* cesium trichlorovanadate(II) (space group P6_3/mmc, hexagonal): r²SCAN+U+rVV10 calculated bandgap energy 3.33 eV
* alpha-LiSiON: r2SCAN meta-GGA calculated bandgap energy 6.16 eV
* neptunium(III) chloride (space group P6_3/m, hexagonal): r²SCAN+rVV10 calculated bandgap energy 1.96 eV
* BiSiTe3 (space group R-3, rhombohedral): r²SCAN+rVV10 calculated bandgap energy 1.02 eV; vs measured: band gap = 0.25 eV (infrared absorption edge)
* AuCr2Se4 (space group Fd-3m, cubic): r2SCAN meta-GGA calculated bandgap energy 0.00 eV
* La2SF4 (space group R-3m, rhombohedral): r2SCAN meta-GGA calculated bandgap energy 3.90 eV
* CuCo2(PO4)2 (space group P-1, triclinic): r²SCAN+U calculated bandgap energy 1.54 eV
* matlockite-type BaClF (space group P4/nmm): r2SCAN meta-GGA calculated bandgap energy 5.95 eV
* SrBi2Te4 (space group R-3m, rhombohedral): r²SCAN+rVV10 calculated bandgap energy 0.91 eV
* CaBi2F12 (space group P-1, triclinic): r²SCAN+rVV10 calculated bandgap energy 3.52 eV
* W2C (space group P-31m): r2SCAN meta-GGA calculated bandgap energy 0.00 eV; vs measured: W2C (hexagonal): band gap = 0 eV (a metal, no gap)
* Mg4Se3S (space group Pm-3m, cubic): r2SCAN meta-GGA calculated bandgap energy 2.60 eV
* NiPdPt2O6 (space group Cmmm, orthorhombic): r²SCAN+U calculated bandgap energy 1.06 eV
* MgZr4O9 (space group C2/m): r2SCAN meta-GGA calculated bandgap energy 4.28 eV
* BaYFe4O7 (space group C2, monoclinic): r²SCAN+U calculated bandgap energy 1.27 eV
* LaPdP (space group P6_3/mmc, hexagonal): r2SCAN meta-GGA calculated bandgap energy 0.00 eV
* gadolinium monophosphide (space group Fm-3m, cubic): r2SCAN meta-GGA calculated bandgap energy 0.00 eV
* Ag2P3O9 (space group P6_3/mcm, hexagonal): r2SCAN meta-GGA calculated bandgap energy 0.00 eV
* AgSbF7 (space group Pnma, orthorhombic): r2SCAN meta-GGA calculated bandgap energy 1.04 eV
* CsP4N7 (space group Pnma, orthorhombic): r2SCAN meta-GGA calculated bandgap energy 4.33 eV
* KGdGeS4 (space group P2_1, monoclinic): r²SCAN+rVV10 calculated bandgap energy 2.72 eV
* PtIn8O8 (space group Fm-3m, cubic): r2SCAN meta-GGA calculated bandgap energy 1.17 eV
* HgIn6Te4 (space group P-1, triclinic): r²SCAN+rVV10 calculated bandgap energy 0.00 eV
* CeB4O6(OH)2Cl (space group Cc, monoclinic): r²SCAN+U calculated bandgap energy 2.00 eV
* UPSe (space group P4/nmm, tetragonal): r2SCAN meta-GGA calculated bandgap energy 0.00 eV
* K3AlO3 (space group C2/m, monoclinic): r2SCAN meta-GGA calculated bandgap energy 3.65 eV
* Rb2AgIrCl6 (space group Fm-3m, cubic): r²SCAN+rVV10 calculated bandgap energy 1.08 eV
* TlBF4 (space group Pnma): r2SCAN meta-GGA calculated bandgap energy 6.13 eV
* Sr2ZnSbP (space group Cmc2_1, orthorhombic): r²SCAN+rVV10 calculated bandgap energy 0.35 eV
* FeInAlF6 (space group C2, monoclinic): r²SCAN+U calculated bandgap energy 3.27 eV
* strontium molybdenum trioxide (space group P-1, triclinic): r²SCAN+U calculated bandgap energy 1.01 eV
* CuNiCoF6 (space group C2/c, monoclinic): r²SCAN+U calculated bandgap energy 0.99 eV